DFT results

iron trigallide [P4₂/mnm], under uniaxial strain of +0.75% in the [100] direction by HSE06 hybrid DFT => volume 15.5 Å³/atom; vs measured: unstrained FeGa3 (P42/mnm): volume 16.12 Å³/atom (diffraction)
VCu₃ [Fm3̄m] by DFT-LDA => volume 11.3 Å³/atom